Simulation summary

Task: estimate the WC result for PtCu (C2).
Answer: near-Fermi-level density of states (DOS, window half-width ≈ 0.2 eV) 0.679 states/eV per atom

Q: What does N12 give for Pd3Si4 (C2/m) (+2% biaxial strain in the (001) plane, other dimensions held)?
A: The near-Fermi-level density of states (DOS, window half-width ≈ 0.2 eV) is 0.363 states/eV per atom.

Q: What does DD-r²SCANH give for tetragonal SrZrO₃ (under an applied pressure of 12 GPa)?
A: The calculated min. direct gap is 6.301 eV.

Q: What does DFT (LDA) give for SrB₂O₃F₂ (P31m) (remark: doubtful)?
A: The reciprocal of the direction-averaged inverse hole effective mass is 1.808 m₀.

Task: estimate the GW (G0W0@HSE06) result for Au₂ZnSiS₃Se (Cm).
Answer: strong optical absorption onset E_onset at 10 μm⁻¹ 3.129 eV, R(589 nm) 22.33 %, index of refraction at 589 nm 2.792, 589 nm extinction coefficient 0.000, index of refraction at 193 nm 2.206 and 193 nm extinction coefficient 1.723

Task: estimate the DFT-r2SCAN result for Na₂TlFeO₄ (P2/m).
Answer: magnetic moment 0.00 μB/atom

Task: estimate the DFT-r2SCAN result for TiIrGe (P-62m).
Answer: shear sound speed (polycrystalline) 2.837 km s⁻¹ and θ_D from elastic constants 381.3 K
Experiment gives TiIrGe (Pnma) a Debye temperature of 399 K (polycrystal, calorimetric, T^3 term of low-temperature specific heat).

Q: What does DFT-r2SCAN give for thortveitite-type In₂Si₂O₇?
A: The average electron effective mass is 0.38 m₀.

Task: estimate the DFT-HSE06 result for Re₇Fe (Fm-3m).
Answer: magnetic moment 0.25 μB/atom

Q: What does DFT-PBEsol give for Ti₆CoS₂ (P-62m) (under +3.6% shear between [0001] and [1-100])?
A: The near-Fermi-level density of states (DOS, window half-width ≈ 0.2 eV) is 0.679 states/eV per atom, the strain-induced change in total energy is 5.633 meV per atom and the shearing stress is 3.574 GPa.

Task: estimate the DFT-r2SCAN result for K₂NaGeOF₅ (I4mm).
Answer: atomic volume 13.8 Å^3/atom

Task: estimate the PBEsol+DMFT result for B2 CoFe (Pm-3m) (+1.5% biaxial strain in the (110) plane).
Answer: maximum PM-phase persistent d-shell moment 2.328 μB and largest instantaneous d-shell magnetic moment 2.627 μB

Q: What does PET-MAD-S 1.6 (machine-learned potential) give for CdY (Pm-3m)?
A: The bulk modulus B is 65 GPa.

Q: What does DFT-PBEsol give for Mn3Al2Sn (Cmmm)?
A: The isotropic shear modulus μ (Hill approximation) is 77.63 GPa, the Young's modulus E in the Hill approximation is 195.7 GPa, the ν_VRH is 0.260, the speed of sound (longitudinal, polycrystalline) is 5.966 km s⁻¹, the shear sound speed (polycrystalline) is 3.397 km s⁻¹ and the θ_D from elastic constants is 467.7 K.

Task: estimate the vdW-DF2 result for Sn2HfCl8 (C2/m) (remark: doubtful: it includes the strain energy of another functional's geometry).
Answer: heat of formation -1.73 eV atom⁻¹

Q: What does optPBE-vdW give for InAlPSb (P222₁)?
A: The isotropic shear modulus μ (Hill approximation) is 28.24 GPa, the Young's modulus E in the Hill approximation is 71.81 GPa, the ν_VRH is 0.271, the empirically predicted hardness H_V is 4.265 GPa and the speed of sound (longitudinal, polycrystalline) is 4.559 km s⁻¹.

Q: What does DFT-PBEsol give for Ca2Ge4Se3S3 (P2/m)?
A: The reciprocal of the direction-averaged inverse hole effective mass is 0.207 m₀, the isotropic shear modulus μ (Hill approximation) is 42.32 GPa, the Young's modulus E in the Hill approximation is 104.0 GPa, the ν_VRH is 0.229 and the speed of sound (longitudinal, polycrystalline) is 5.189 km s⁻¹.

Q: What does DFT (LDA) give for TaNbCo₃Al₃ (P4mm) (under biaxial strain of +2% in the (001) plane, other dimensions fixed)?
A: The near-Fermi-level density of states (DOS, window half-width ≈ 0.2 eV) is 0.860 states/eV per atom.

Task: estimate the HSE03 result for Mo2SbTe3 (P-3m1).
Answer: calculated bandgap 0.00 eV

Task: estimate the SevenNet-l3i5 (machine-learned potential) result for CrPt₇ (I4/mmm) (uniaxially strained by +3% along [001]).
Answer: atomic volume 15.6 Å^3/atom

Q: What does BEEF-vdW give for Cr₃Sn (Pm-3n) (lattice fixed to that of Cr₃Al)?
A: The magnetic moment is 0.00 μB/atom.

Task: estimate the LAK result for SnGe₄C (Cm) (remark: doubtful: it includes the strain energy of another functional's geometry).
Answer: heat of formation 0.44 eV atom⁻¹

Task: estimate the r²SCAN-L result for V₂CrRuN₄ (P3m1) (uniaxially strained by -2.4% along [1-100]).
Answer: near-Fermi-level density of states (DOS, window half-width ≈ 0.2 eV) 0.619 states/eV per atom

Q: What does WC give for Nb₂Ru₃Sn₂ (R3m) (remark: doubtful: it includes the strain energy of another functional's geometry)?
A: The heat of formation is -0.28 eV atom⁻¹.

Task: estimate the SevenNet-0 (machine-learned potential) result for ZrFeRu4 (F-43m).
Answer: heat of formation 0.06 eV atom⁻¹

Task: estimate the DFT-r2SCAN result for NaBiS₂ (I4₁/amd) (+1% strain along [110], no Poisson relaxation).
Answer: calculated bandgap 1.03 eV
Experiment gives NaBiS2 (alloy, Fm-3m) a band gap of 1.4 eV (nanostructure, optical absorption).

Task: estimate the DFT (LDA) result for Rb₂N₂F (C2/m) (under +1.2% shear between [001] and [010]).
Answer: near-Fermi-level density of states (DOS, window half-width ≈ 0.2 eV) 0.436 states/eV per atom, strain-induced change in total energy 0.147 meV per atom and shearing stress 0.204 GPa

Q: What does DFT-PBEsol give for Ni₅LiP (P4/mmm) (uniaxially strained by +4.5% along [110])?
A: The near-Fermi-level density of states (DOS, window half-width ≈ 0.2 eV) is 1.177 states/eV per atom, the spin polarization around the Fermi energy is -12.93 %, the largest local magnetic moment (spin contribution) is 0.097 μB, the strain-induced change in total energy is 10.21 meV per atom and the uniaxial stress (+ tensile, − compressive) is 5.965 GPa.

Q: What does HSEsol give for Co₆SnTeSe (I4mm) (FM)?
A: The calculated bandgap is 0.00 eV.

Q: What does MACE-MPA-0 (machine-learned potential) give for Na₂LaRuO₆ (Fm-3m)?
A: The heat of formation is -1.77 eV atom⁻¹.

Task: estimate the MACE-MPA-0 (machine-learned potential) result for La2PdCuSb2O2 (P-4m2).
Answer: isotropic shear modulus μ (Hill approximation) 29.21 GPa, Young's modulus E in the Hill approximation 77.40 GPa, elastic stiffness coefficient c11 112.2 GPa, elastic stiffness coefficient c12 63.68 GPa, elastic stiffness coefficient c13 55.43 GPa and elastic stiffness coefficient c33 94.76 GPa

Task: estimate the DFT-r2SCAN result for Ag₃Te₆BrCl₂ (P1).
Answer: near-Fermi-level density of states (DOS, window half-width ≈ 0.4 eV) 0.229 states/eV per atom